First-principles data

CuTiHf [P4/nmm, tetragonal] was studied in PET-MAD-S 1.6 (machine-learned potential), where its bulk modulus equals 113 GPa.
Within MACE-MPA-0 (machine-learned potential), Zr3NbAl2C2 [P3m1] is found to have a bulk modulus of 137 GPa.
Within DFT-PBEsol, PdRu3Hf8 [P4/mmm, tetragonal] is found to have a bulk modulus of 158 GPa.
Within MACE-MPA-0 (machine-learned potential), Ti2LaB2 [I4/mmm, tetragonal] is found to have a bulk modulus of 57 GPa.
Within PET-OMat-S (machine-learned potential), Cu2Pt3Co2 [R3m, rhombohedral] is found to have a bulk modulus of 187 GPa.
TiRu4Mo3 [I4/mmm, tetragonal] was studied in DFT-PBEsol, where its bulk modulus equals 274 GPa.
Rb3CsP2Cl10 [Pmm2, orthorhombic] was studied in DFT-r2SCAN, where its bulk modulus equals 13 GPa.
Within PET-OMat-S (machine-learned potential), Ru6FeSb [P4/mmm, tetragonal] is found to have a bulk modulus of 208 GPa.
NiAg2 [P-3m1, trigonal] was studied in EAM (force field), where its bulk modulus equals 114 GPa.
Within DFT-r2SCAN, SnZnLi2 [F-43m, cubic] is found to have a bulk modulus of 47 GPa.
Within DFT-PBEsol, Pt5Mn3 [P4/mmm, tetragonal] (remark: not the ground state) is found to have a bulk modulus of 201 GPa.
Within SevenNet-l3i5 (machine-learned potential), ordered Mn2Ga0.5Al0.5 [Cmmm, orthorhombic] (remark: doubtful: it relaxed to a cell whose proportions differ from the given one's by over 8%) is found to have a bulk modulus of 120 GPa.
Co3Ta [I4/mmm, tetragonal] (in the unit cell of TaIr3) was studied in MACE-MPA-0 (machine-learned potential), where its bulk modulus equals 74 GPa.
Within DFT-r2SCAN, Mn2Ir4InAl [P4/mmm] is found to have a bulk modulus of 220 GPa.
Sc3Ag2In [P4/mmm] was studied in PET-OMat-S (machine-learned potential), where its bulk modulus equals 74 GPa.
W7Ta [Cmmm, orthorhombic] was studied in GFN1-xTB (tight binding), where its bulk modulus equals 327 GPa.
Y3CaLi2S6 [C2/m, monoclinic] was studied in PET-OMat-S (machine-learned potential), where its bulk modulus equals 57 GPa.
Within DFT-r2SCAN, cubic perovskite BiBaO3 is found to have a bulk modulus of 122 GPa. As measured, BiBaO3 (C2/m) has a bulk modulus of 157 GPa (high-pressure X-ray diffraction).
Within PET-OMat-S (machine-learned potential), Tl3Pu [Pm-3m, cubic] is found to have a bulk modulus of 40 GPa.
YbCs2BrCl3 [Cmme, orthorhombic] was studied in MACE-MPA-0 (machine-learned potential), where its bulk modulus equals 15 GPa.
Within vdW-DF-cx, Ir is found to have a bulk modulus of 382 GPa. In the lab, Ir (Fm-3m) shows a bulk modulus of 383 GPa (fcc, powder, 300 K, diamond-anvil cell x-ray diffraction).
Ba2Zr2N5 [P4/mmm] (on the lattice of Ba2Zr2O5) was studied in DFT-r2SCAN, where its bulk modulus equals 141 GPa.
Within DFT-PBEsol, ZrNi2Sb2 [I4/mmm] is found to have a bulk modulus of 125 GPa.
GeP2 [Pa-3, cubic] was studied in DFT-r2SCAN, where its bulk modulus equals 85 GPa.
KLi2AcBi2 [P-3m1] was studied in SevenNet-0 (machine-learned potential), where its bulk modulus equals 23 GPa.
Within DFT-PBEsol, Pt5Co6Ti [Cmmm, orthorhombic] is found to have a bulk modulus of 241 GPa.
Ni2CoSi4 [R-3m, rhombohedral] (in the unit cell of PtNi2Si4) was studied in MACE-MPA-0 (machine-learned potential), where its bulk modulus equals 121 GPa.
Within DFT-PBEsol, AuLa3O6 [P2/m, monoclinic] is found to have a bulk modulus of 124 GPa.
Within MACE-MPA-0 (machine-learned potential), GaPtHfLi [F-43m, cubic] is found to have a bulk modulus of 166 GPa.
ZnCu2GeS3Te [P1, triclinic] (P1 configuration, 42% heteroatomic pairs) was studied in PET-OMat-S (machine-learned potential), where its bulk modulus equals 62 GPa.
ZnPbSeTe [Cc, monoclinic] was studied in PET-OMAD-S (machine-learned potential), where its bulk modulus equals 33 GPa.
Within PET-OMat-S (machine-learned potential), Ag3Cl5 [C2/m, monoclinic] (remark: doubtful: it relaxed to a cell whose proportions differ from the given one's by over 8%) is found to have a bulk modulus of 13 GPa.